Task: estimate the DFT (LDA) result for tetragonal Li2HgSiSe4 (I-4) (remark: doubtful).
Answer: reciprocal of the direction-averaged inverse hole effective mass 0.483 m_e

Q: What does DFT-HSE06 give for orthorhombic Ir-Pt compound Ir5Pt (Cmmm) ((001)-plane biaxial strain: +2%)?
A: The lowest zone-center optical phonon frequency (negative if imaginary) is 90.10 cm-1.

Task: estimate the OFR2 result for trigonal GaWCN (P3m1) (same cell size and shape as AlWCN).
Answer: density of states N(E) averaged over approximately E_F ± 0.2 eV 0.237 states/eV per atom and avg. Fermi velocity v_F 4.519 10⁵ m/s

Task: estimate the DFT-r2SCAN result for monoclinic ordered MgSnP1.5As0.5 (C2) (ε_biax = +2.25% in the (001) plane, all other strains zero).
Answer: ΔE vs. the undeformed cell 10.79 meV atom⁻¹ and average in-plane stress (σ_xx + σ_yy)/2 (tensile > 0) 2.865 GPa

Q: What does DFT-HSE06 give for half-Heusler TiPdSn?
A: The theoretical E_gap is 0.76 eV.

Q: What does DFT-HSE06 give for tetragonal Mg2SbH (P4/nmm)?
A: The density of states N(E) averaged over approximately E_F ± 0.2 eV is 0.038 states/eV per atom.

Task: estimate the DFT-HSE06 result for NbIr (P4/mmm) (-0.5% uniaxial strain along [100]).
Answer: V/N 15.6 Å^3/atom
Measurements on unstrained NbIr (P4/mmm) find a volume of 15.65 Å³/atom (diffraction).

Task: estimate the rev-vdW-DF2 result for monoclinic Ge6Se2Te3S (C2).
Answer: E_f -0.25 eV per atom

Task: estimate the DFT (LDA) result for monoclinic ordered Zr2PSe0.5S1.5 (Pm).
Answer: density of states N(E) averaged over approximately E_F ± 0.4 eV 0.339 states/eV per atom

Task: estimate the HSE06@PBE result for K4CdAs2 (R-3m).
Answer: theoretical E_gap 1.25 eV

Task: estimate the DFT-r2SCAN result for monoclinic Cd3STe2 (C2) (same cell size and shape as Hg3STe2).
Answer: theoretical E_gap 0.25 eV

Task: estimate the DFT-r2SCAN result for tetragonal sodium thallium niobium oxide Na2TlNbO4 (I-42m) ((001)-plane biaxial strain: -2%).
Answer: V/N 16.5 Å^3/atom

Task: estimate the PET-OMAD-S (machine-learned potential) result for orthorhombic Li2BaGeSe2S2 (Fmm2).
Answer: bulk modulus B 37 GPa

Q: What does optB88-vdW give for monoclinic Cd3TeS2 (C2) (remark: doubtful: it includes the strain energy of another functional's geometry)?
A: The E_f is -0.51 eV per atom.

Task: estimate the DFT-PBEsol result for Li7TaO6 (R3) (+1.2% biaxial strain in the (0001) plane).
Answer: lowest zone-center optical phonon frequency (negative if imaginary) 172.0 cm-1, mean electronic dielectric constant ε_∞ 3.475, long-wavelength index of refraction (isotropic average) 1.864 and birefringence Δn (n_e − n_o) 0.032

Q: What does PET-OMat-S (machine-learned potential) give for tetragonal Sr-Mg-Au compound SrMgAu2 (P4/mmm)?
A: The elastic modulus C44 is 19.50 GPa, the ν_VRH is 0.345, the v_L (polycrystal) is 2.931 km/s, the transverse acoustic velocity v_T in polycrystalline form is 1.427 km/s and the Debye temperature from elastic constants is 167.1 K.

Q: What does DFT-r2SCAN give for rhombohedral Rh-Pt-Ni-Al compound Rh2PtNiAl4 (R-3m)?
A: The lowest zone-center optical phonon frequency (negative if imaginary) is 103.8 cm-1.

Task: estimate the PET-OMat-S (machine-learned potential) result for tetragonal lead zinc tin telluride Pb2ZnSnTe4 (P4mm).
Answer: lowest zone-center optical phonon frequency (negative if imaginary) -96.84 cm-1

Q: What does PET-OMat-S (machine-learned potential) give for CaTiIr2Ge (I-4m2)?
A: The bulk modulus B is 126 GPa.

Task: estimate the r2SCAN+D3(BJ) result for trigonal ordered In0.25Ga0.75P (P3m1) ((10-10)-plane biaxial strain: -3.6%) (remark: doubtful).
Answer: static dielectric constant ε_0 11.0

Task: estimate the DFT-r2SCAN result for Rb2PdSe2 (Immm) (on the lattice of Cs2PdSe2).
Answer: lowest zone-center optical phonon frequency (negative if imaginary) 41.60 cm-1, mean electronic dielectric constant ε_∞ 5.530 and long-wavelength index of refraction (isotropic average) 2.352

Q: What does rVV10 give for uzonite (tetraarsenic pentasulfide) (pressure: 2 GPa) (remark: without LO-TO splitting)?
A: The highest optical phonon frequency at Γ is 356 cm-1.

Q: What does MACE-MPA-0 (machine-learned potential) give for LaTi2PdIr (I4mm)?
A: The lowest zone-center optical phonon frequency (negative if imaginary) is 71.85 cm-1.

Q: What does DFT-PBEsol give for cubic potassium hexafluorotantalate (Fm-3m) (remark: doubtful)?
A: The electron effective mass is 7.39 m_e.

Task: estimate the DFT (LDA) result for tetragonal Ca-La-Ni compound Ca2LaNi (P4mm).
Answer: V/N 27.9 Å^3/atom

Task: estimate the AM05 result for rhombohedral Ag-In-Sn compound AgInSn (R-3m).
Answer: density of states N(E) averaged over approximately E_F ± 0.2 eV 0.417 states/eV per atom

Task: estimate the BEEF-vdW result for tetragonal Sb2CrO2S3 (I4/mmm).
Answer: V/N 16.6 Å^3/atom

Task: estimate the r2SCAN+SOC result for Ru2CuPtO8 (Immm) (-1% biaxial strain in the (100) plane).
Answer: V/N 10.3 Å^3/atom

Task: estimate the DD-RSH-CAM result for monoclinic ordered Ga0.25Al0.75As0.75Sb0.25 (Cm) (ε_biax = -1.5% in the (100) plane, all other strains zero).
Answer: theoretical E_gap 1.52 eV

Task: estimate the DFT-PBEsol result for orthorhombic La-Ni-In compound La4NiIn3 (Pmm2).
Answer: E_f -0.38 eV per atom

Q: What does DFT-PBEsol give for LaCu5 (F-43m)?
A: The bulk modulus B is 114 GPa.

Q: What does HISS give for tetragonal La-Y-Al compound LaY5Al4 (P4/mmm)?
A: The density of states N(E) averaged over approximately E_F ± 0.2 eV is 0.476 states/eV per atom.